First-principles data

According to r2SCAN, Zn₂Ir₄NiMg in #25 has a shear modulus of 95 GPa and a Young's modulus of 250 GPa.
According to r2SCAN, silver bismuth disulfide in #156 has a net magnetic moment of 0.0 μB per atom.
In experiments on Mg3(PO4)2 (P21/c), the bulk modulus is 81.6 GPa (chopinite (Mg-sarcopside), Mg3(PO4)2-II, powder, 300 K, synchrotron energy-dispersive XRD). At the r2SCAN level, sarcopside-type tribasic magnesium phosphate shows a bulk modulus of 93 GPa.
At the r2SCAN level, the (100) face of CuTbBaSeS₂ in #62 shows a surface energy of 0.7 J/m².
At the r2SCAN level, HfMgNd₂O₆ in #14 (remark: without LO-TO splitting) shows a highest zone-center phonon frequency of 693 cm⁻¹.
According to r²SCAN+rVV10, the (010) face of In₂BiO₃F₃ in #13 has an ionization potential of 8.0 eV.
At the PBEsol level, Cu₃Hf₈Y₂Ca₃SrTe₆ in #139 (compare: mixture) shows a volume in PBEsol of 24.75 Å³ per atom and a formation energy in PBEsol of -0.861 eV per atom.
At the r2SCAN level, AlCd₂Cu₃ in #213 shows a bulk modulus of 113 GPa.
At the r²SCAN+U level, MoK₃O₅ in #164 shows a theoretical least direct gap of 1.98 eV.
According to r2SCAN, the (010) face of Re₂Ca₂O₇ in #36 has a surface energy of 0.7 J/m².
According to r²SCAN+rVV10, Sc2BiSb in R-3m has a theoretical band gap of 0.0 eV.
According to the study of adsorption in HSE06 (starting from r²SCAN's structures), the (100) surface of MgMo9Zn7Al18Ge in P1 (remark: on one of two sides that nearly tie) has an adsorption energy of H by HSE06 of -0.58 eV and an adsorption energy of H less that of N by HSE06 of 0.79 eV.
According to r2SCAN, a neutral vacant oxygen site (Va_O) in SbB₄As₃O₁₆ in #81 (O-rich) has a formation energy of 1.9 eV.
At the HSE06 level, calcium dioxide in #205 shows a theoretical least direct gap of 5.74 eV.
At the r²SCAN+rVV10 level, Ca9Bi2Te6 in Cmc21 shows a volume of 33 Å³ per atom.
At the r2SCAN level, MgGa3Te4 in P-3m1 shows a density of 5.12 g/cm³, an energy above competing phases of 54 meV/atom and a cohesive energy of 2.96 eV/atom.